formula	symmetry	expt.	method	volume [Å³ per atom]
AlGa7C6	Pm	-	r²SCAN	12.2
Co-Ni-Zn compound Co2Ni8Zn	C2/m	-	SevenNet-l3i5 (machine-learned potential)	11.0
barium ruthenium germanide BaRu2Ge2	Fddd	-	r²SCAN	21.6
titanium phosphide TiP4	Cmmm	-	r²SCAN	16.3
ordered Si0.5Ge0.5C	Cm	-	PET-MAD-S 1.6+D3(BJ) (machine-learned potential)	11.0
Sr-Ca-Zn compound Sr4CaZn	P4/mmm	-	HISS	46.3
fluorite-type RaF2	-	volume = 21.65 Å³/atom (diffraction)	HSE06	21.8
bismuth selenide Bi2Se3	Cm	Bi2Se3 (R-3m): volume = 28.38 Å³/atom (diffraction)	rVV10	30.4
plutonium bismuth antimonide Pu4Bi3Sb	Pm-3m	-	PBEsol	30.8
Hf3ZrTi2Ag6	Cmm2	-	HSE06	18.8
TiSiGe	Fdd2	-	PBEsol	14.7
gold tin antimonide AuSn2Sb	R-3m	-	PBEsol	25.1